First-principles data

Crystal; Space group; Case; Method; Remark; Electron affinity [eV]; experimental value
BN; P-6m2; sheet, 1 layer; PBE0@PBE; -; 0.68; BN (cubic, F-43m): electron affinity = -0.3 eV
(1 0 0)-oriented orthorhombic Ga2AlAsSb2 surface; Imm2; d_slab = 4.3 Å; HSE06@PBE; -; 3.82; -
Cu2AlGaO4; P-3m1; (11-20) surface, 4.4 Å film; PBE+D3(BJ); -; 3.91; -
(0001)-oriented α-quartz silicon dioxide surface; -; d_slab = 5.5 Å; PBE; -; 4.71; SiO2 (phase not stated): electron affinity = 0.9 eV
trigonal MoSSe; P-3m1; two-dimensional crystal, 4-layer; PBE+D3(BJ); -; 4.63; -
(0 1 0)-oriented orthorhombic Cd3SSeTe surface; Imm2; d_slab = 11.1 Å; HSE06@PBE; -; 4.18; -
monoclinic InGaSe2; Pm; two-dimensional crystal, 1 layer thick; PBE+D3(BJ); -; 4.18; -
(1 1 0)-oriented rock-salt rubidium bromide surface; -; d_slab = 14.9 Å; PBE; -; 1.76; -
InScO3; C2/m; (001) surface, 13.1 Å film; PBE; -; 3.67; -
WPBr; -; two-dimensional crystal; HSE06; doubtful; 2.62; -
(11-20)-oriented trigonal NaLi5P2 surface; P3m1; d_slab = 8.6 Å; HSE06; -; 2.25; -
(11-20)-oriented CuPt-ordered GaAlAs2 surface; -; d_slab = 6.0 Å; PBEsol; -; 5.01; -
CdZnCl4; P2/m; sheet, 3 layers; PBE0@PBE; -; 3.24; -
monoclinic In3GaTeSe3; Cm; two-dimensional crystal, 1 layer thick; PBE+D3; doubtful; 4.40; -
ScInN2; -; slab cut parallel to the (110) plane, ~9 Å slab cut parallel to the {100} planes of the cubic parent structure; PBEsol; -; 3.79; -
HfZrSe4; -; two-dimensional crystal; HSE06; -; 4.92; -
(11-20)-oriented hexagonal YNbN2S surface; P-6m2; d_slab = 7.3 Å; PBEsol; -; 4.82; -
Al2B3P5; Cm; (010) surface, 5.1 Å film; HSE06@PBE; -; 4.73; -
(1 1 0)-oriented 3C-silicon carbide surface; -; 9.2 Å thick hydrogen-passivated film; PBEsol; -; 3.18; -
(1 1 0)-oriented gallium(III) phosphide surface; -; d_slab = 9.7 Å; HSE06@PBE; -; 4.09; electron affinity = 3.74 eV ((110) face, photoemission ionisation energy less the band gap)
Mo2S3Se; C2/m; sheet, 2 layers; LDA; -; 3.99; -
(1 1 0)-oriented zinc-blende SiGe surface; -; 9.8 Å thick hydrogen-passivated film; HSE06@PBE; -; 3.16; -
rhombohedral In2SeS; R3m; two-dimensional crystal, 1 layer thick; HSE06@PBE; doubtful; 4.28; -
alpha-platinum(IV) oxide; P-3m1; two-dimensional crystal, 2-layer; rev-vdW-DF2; -; 5.76; -